Computed values

TaVO5 in Pm, no. 6, under 15 GPa pressure by DFT-r2SCAN => mean electron mass 1.39 m_e
ThHg2 in P6_3/mmc, no. 194, -1.2% (10-10) biaxial strain by MACE-MPA-0 (machine-learned potential) => volume 25.4 Å³/atom; vs experiment: unstrained ThHg2 (P63/mmc): volume 24.96 Å³/atom (diffraction)
Ca2TiMnO6 in P4/mmm, no. 123 by PET-OMat-S (machine-learned potential) (remark: not the ground state) => lowest optical phonon at the zone centre (negative if imaginary) -91.80 cm⁻¹
NiCu2Ti in F-43m, no. 216, constrained to the AgCu2Ti lattice by DFT-PBE => density of states within about 0.2 eV of the Fermi level 1.036 states/eV per atom, mean Fermi velocity 3.002 10⁵ m/s, largest spin moment on one atom 0.000 μB
Ta4WC5 in I4/m, no. 87, +4.5% strain along [001], no Poisson relaxation by LDA (VWN) => density of states within about 0.2 eV of the Fermi level 0.379 states/eV per atom
YInAlSb3 in I4mm, no. 107 by DFT-PBEsol => density of states at the Fermi level 0.462 states/eV per atom
LiF in Fm-3m, no. 225 by PBE+D4 => energy of formation -3.01 eV/atom; vs experiment: formation enthalpy -612 kJ/mol (standard enthalpy)
ordered W0.5Mo0.5O3 in P42_12, no. 90 by DFT-PBEsol (remark: doubtful) => hole mass (harmonic mean over directions) 1.762 m_e
PdWTe4 in P-3m1, no. 164 by DFT (LDA) => volume 25.0 Å³/atom
PtSSe, sheet, -0.8% biaxial strain in its plane by DFT-PBEsol => mean distance to the nearest neighbour 2.422 Å, height between the outermost atoms 2.560 Å, shortest distance from Pt to its first shell of neighbours 2.398 Å, longest distance from Pt to its first shell of neighbours 2.471 Å
ordered ScMg0.5Cd0.5AlO4 in Pm, no. 6 by DFT-PBEsol => computed smallest direct gap 3.108 eV
tetragonal LaOF in P4/nmm by BLYP => energy of formation -4.11 eV/atom; vs experiment: LaOF (R-3m): formation enthalpy -1211 kJ/mol (powder, 298 K, oxide melt drop solution calorimetry)